CsF2 (No. 139), +5.4% shear, axes [110] and [001] by PET-OMAD-S (machine-learned potential) (remark: doubtful: the differences between the cells may be largely numerical noise or rounding; without LO-TO splitting) => maximum zone-center phonon frequency (no LO-TO splitting) 368 1/cm
Hf2PtNi (No. 38) by DFT (PBEsol) => ΔEf -0.80 eV/atom
FeC2N2S2 (No. 12), [100] axis strained uniaxially by +0.75% by HISS (remark: not the ground state) => calculated Eg 3.64 eV [observed: unstrained FeC2N2S2 (C2/m): band gap = 3.2 eV (powder, diffuse reflectance)]
Pt (No. 229) by GFN1-xTB (tight binding) => total energy with respect to the face-centered cubic phase 7.35 meV atom⁻¹
Mg4LiAg2 (R-3m), on the lattice of Mg4PdAg2 by TASK => calculated Eg 0.00 eV
Ir2PdGe3 (No. 123) by hybrid DFT (HSE06) => N(E) within ~0.2 eV of EF 0.476 states/eV per atom
TaWMoSi6 (Fmm2) by PET-MAD-S 1.6 (machine-learned potential) => GH 159.8 GPa, aggregate Young's modulus Y (VRH) 369.6 GPa, VRH Poisson's ratio 0.156, longitudinal wave velocity of the polycrystalline aggregate 6.784 km/s, aggregate shear-wave velocity VS 4.330 km/s, Debye characteristic temperature from elastic data 593.3 K
In2SnSTe2 (No. 156) by DFT (PBEsol) => volume per atom 27.3 Å^3/atom
PtZn2Al (No. 123) by MACE-MPA-0 (machine-learned potential) => Debye characteristic temperature from elastic data 257.4 K
MgSc2GeN4 (I-42m), on the lattice of MgSc2SiN4 by DFT (PBEsol) => static dielectric constant ε0 10.9
SrAg (No. 221) by r2SCAN+D3(BJ)+SOC => N(E) within ~0.2 eV of EF 0.749 states/eV per atom, average vF 6.391 10⁵ m/s
Ba2CoAgC (No. 123), under an applied pressure of 3 GPa by DFT (r2SCAN) => N(E) within ~0.2 eV of EF 0.532 states/eV per atom
AgInAt4 (No. 82) by DFT (PBEsol) => me* 0.16 m_0
CsIF6 (No. 148), ε_biax = +1% in the (10-10) plane by HISS => calculated minimum direct energy gap 5.807 eV
Ba2Au2In (Immm) by DFT-LDA => N(E) within ~0.2 eV of EF 0.692 states/eV per atom
AuCuCoSn (No. 156), under an applied pressure of 15 GPa by DFT (r2SCAN) => N(E) within ~0.2 eV of EF 0.513 states/eV per atom, average vF 4.172 10⁵ m/s, free-carrier plasma energy averaged over all directions 4.209 eV, intraband plasma energy for polarisation parallel to the basal plane 4.542 eV, c-axis unscreened plasma energy 3.448 eV, direction-averaged ρλ 13.05 10⁻¹⁶ Ω m²